{"compound": "Cu2In4SbPSe4", "space_group": "C222", "method": "DFT-PBEsol", "E_form [eV per atom]": -0.3}
{"compound": "Ca2ZnSSe2", "space_group": "Cmc21", "method": "DFT-PBEsol", "hole effective mass m_h* harmonically averaged over directions [m0]": 0.441, "Hill-averaged shear modulus G_H [GPa]": 14.18, "Hill-averaged Young's modulus [GPa]": 38.52, "Poisson's ratio (Voigt–Reuss–Hill average)": 0.358, "aggregate compressional wave velocity V_P [km s⁻¹]": 4.314}
{"compound": "PdAuAgIn", "space_group": "I-4m2", "method": "r2SCAN+rVV10", "average volume per atom [Å3/atom]": 17}
{"compound": "cubic boron nitride", "system": "ε = +2.4% along [001], all other strain components zero", "method": "DFT-r2SCAN", "mean nearest-neighbour distance [Å]": 1.577, "shortest B nearest-neighbour distance [Å]": 1.577, "maximum distance from B to its first-shell neighbors [Å]": 1.577}
{"compound": "YOs2Si2", "space_group": "I4/mmm, No. 139", "method": "optB88-vdW", "theoretical band gap [eV]": 0.0}
{"compound": "SiN2", "space_group": "Pa-3, No. 205", "system": "-1% strain applied along the [111] axis", "method": "r2SCAN+D3(BJ)", "remark": "without LO-TO splitting", "highest-frequency Γ mode without LO–TO splitting [1/cm]": 1047}
{"compound": "Ta6V2CrCo3", "space_group": "Immm, No. 71", "method": "DFT-PBEsol", "energy relative to the composition-weighted average of Ta2CrCo and Ta2VCo in their Fm-3m forms [meV atom⁻¹]": 0.218, "Poisson's ratio (Voigt–Reuss–Hill average)": 0.328, "aggregate compressional wave velocity V_P [km s⁻¹]": 5.011, "transverse elastic wave velocity in the polycrystal [km s⁻¹]": 2.536, "Debye temperature from elastic wave velocities [K]": 348.8}
{"compound": "KRbLi2Cd2O4", "space_group": "Cm, No. 8", "method": "MACE-MPA-0 (machine-learned potential)", "transverse elastic wave velocity in the polycrystal [km s⁻¹]": 2.385, "Debye temperature from elastic wave velocities [K]": 315.6}
{"compound": "W3MoSe4Te4", "space_group": "Pmm2, No. 25", "method": "DFT (LDA)", "hole effective mass m_h* harmonically averaged over directions [m0]": 1.276}
{"compound": "BaSr2V2O8", "space_group": "R3m, No. 160", "method": "revTPSS", "remark": "doubtful", "hole effective mass m_h* harmonically averaged over directions [m0]": 2.243}
{"compound": "Pd7Zn", "space_group": "Fm-3m, No. 225", "method": "MS2", "average volume per atom [Å3/atom]": 14}
{"compound": "Nb2Mo2CN2", "space_group": "Imm2", "method": "SG4", "average volume per atom [Å3/atom]": 11}
{"compound": "Zr2Cu2Ag2InAl", "space_group": "P-4m2, No. 115", "method": "DFT-PBEsol", "remark": "without LO-TO splitting", "highest-frequency Γ mode without LO–TO splitting [1/cm]": 250}
{"compound": "WReSe3Te", "space_group": "P3m1, No. 156", "method": "optB86b-vdW", "E_form [eV per atom]": -0.2}
{"compound": "HgZn4Se4Te", "space_group": "Imm2, No. 44", "method": "DFT-PBEsol", "theoretical minimum direct band gap [eV]": 0.431}
{"compound": "RaMgPH", "space_group": "P3m1, No. 156", "system": "ε_biax = +1% in the (0001) plane", "method": "DFT-PBEsol", "E(ε) − E(0) [meV atom⁻¹]": 1.409, "⟨σ_∥⟩ (tension positive) [GPa]": 1.054}
{"compound": "Ga2Te2Se", "space_group": "I41md", "method": "LC-ωPBE", "remark": "doubtful: the cell is unstable against strain in DFT", "Hill-averaged shear modulus G_H [GPa]": 12.45, "Hill-averaged Young's modulus [GPa]": 32.38, "c11 [GPa]": 75.51, "c12 [GPa]": 14.07, "c13 [GPa]": 8.06, "c33 [GPa]": 42.70}
{"compound": "In2NP", "space_group": "P3m1, No. 156", "method": "DFT-PBEsol", "E_form [eV per atom]": 0.1}
{"compound": "Cu2SnCl6", "space_group": "R3, No. 146", "system": "+3% (0001) biaxial strain, out-of-plane dimension fixed", "method": "r2SCAN+D3(BJ)", "softest optical mode frequency at q = 0 (negative if unstable) [1/cm]": 60.63}
{"compound": "In2AlPSb2", "space_group": "Imm2, No. 44", "method": "SevenNet-0+D3(BJ) (machine-learned potential)", "average volume per atom [Å3/atom]": 29}
{"compound": "NbGa", "space_group": "Cmcm, No. 63", "system": "ε_biax = -1.5% in the (010) plane", "method": "DFT (LDA)", "average volume per atom [Å3/atom]": 16}
{"compound": "MgCd3S3Se", "space_group": "Pm, No. 6", "method": "DFT-PBEsol", "Debye temperature from elastic wave velocities [K]": 221.0}
{"compound": "YTlSSe", "space_group": "P-6m2", "system": "-2.4% uniaxial strain along [0001]", "method": "DFT-HSE06", "remark": "without LO-TO splitting", "highest-frequency Γ mode without LO–TO splitting [1/cm]": 284}
{"compound": "Ag2Al2Se3Te", "space_group": "C2", "system": "-2% biaxial strain in the (001) plane", "method": "PET-OMAD-S (machine-learned potential)", "average volume per atom [Å3/atom]": 25}
{"compound": "weberite strontium pyroantimonate", "method": "DFT-HSE06", "lattice parameter along the a axis [Å]": 7.463, "b [Å]": 10.39, "unit cell dimension c [Å]": 7.704, "D_calc [g cm⁻³]": 5.904, "mean nearest-neighbour distance [Å]": 2.048, "expt.": "a = 7.456, b = 10.371, c = 7.686 Å (powder, on the paper's own axes)"}
{"compound": "B19 WIr", "space_group": "Pmma, No. 51", "system": "ε_biax = -0.8% in the (001) plane", "method": "DFT-r2SCAN", "N(E) within ~0.2 eV of E_F [states/eV per atom]": 0.601, "avg. Fermi velocity v_F [10⁵ m/s]": 5.987, "E(ε) − E(0) [meV atom⁻¹]": 4.641, "⟨σ_∥⟩ (tension positive) [GPa]": -6.085}
{"compound": "IrCu2Al", "space_group": "F-43m", "method": "DFT-PBEsol", "remark": "without LO-TO splitting", "highest-frequency Γ mode without LO–TO splitting [1/cm]": 313}
{"compound": "SrCu2O3", "space_group": "Cmmm, No. 65", "method": "DFT-PBEsol", "theoretical band gap [eV]": 0.0}
{"compound": "scheelite-type strontium molybdate", "space_group": "I41/a, No. 88", "system": "ε_biax = +1.5% in the (001) plane", "method": "DFT-PBEsol", "softest optical mode frequency at q = 0 (negative if unstable) [1/cm]": 95.86, "mean electronic dielectric constant ε_∞": 3.707, "long-wavelength refractive index n_∞ averaged over polarisation directions": 1.925, "optical birefringence (extraordinary minus ordinary)": 0.003, "expt.": "unstrained SrMoO4 (scheelite, I41/a): refractive index = 1.94 (single crystal)"}
{"compound": "V2Cu5Pd", "space_group": "C222, No. 21", "method": "DFT-r2SCAN", "remark": "not the ground state", "average volume per atom [Å3/atom]": 13}
{"compound": "Zr3GaC", "space_group": "Pm-3m, No. 221", "method": "HSE03", "softest optical mode frequency at q = 0 (negative if unstable) [1/cm]": 117.9}
{"compound": "Pt", "space_group": "Fm-3m", "system": "+1% biaxial strain in the (110) plane", "method": "DFT-r2SCAN", "N(E) within ~0.2 eV of E_F [states/eV per atom]": 1.746, "avg. Fermi velocity v_F [10⁵ m/s]": 4.348, "isotropically averaged Drude plasma energy [eV]": 8.783, "directionally averaged resistivity–mean free path product [10⁻¹⁶ Ω m²]": 3.667, "E(ε) − E(0) [meV atom⁻¹]": 2.694, "⟨σ_∥⟩ (tension positive) [GPa]": 2.993, "expt.": "unstrained Pt (fcc, Fm-3m): plasma energy = 5.15 eV (optical)"}